{"formula": "tetragonal Co4 Ga1 Sc5", "sg": "No. 123", "xc": "DFT-PBEsol", "a [Å]": 3.115, "length of lattice vector c [Å]": 15.75, "crystal density [g/cc]": 5.763, "nearest-neighbor distance averaged over all atoms [Å]": 2.678, "min. internuclear distance [Å]": 2.642}
{"formula": "α-NaVO3", "xc": "DFT-HSE06", "a [Å]": 10.69, "lattice constant b [Å]": 9.652, "length of lattice vector c [Å]": 5.894, "crystal density [g/cc]": 2.833, "nearest-neighbor distance averaged over all atoms [Å]": 1.804, "lattice angle β of the conventional cell [degrees]": 109.9, "experimental value": "a = 10.543, b = 9.458, c = 5.876 Å (powder XRD, on the paper's own axes), density 2.91 g/cm³ (α, monoclinic, single crystal, calculated from measured cell, X-ray density)"}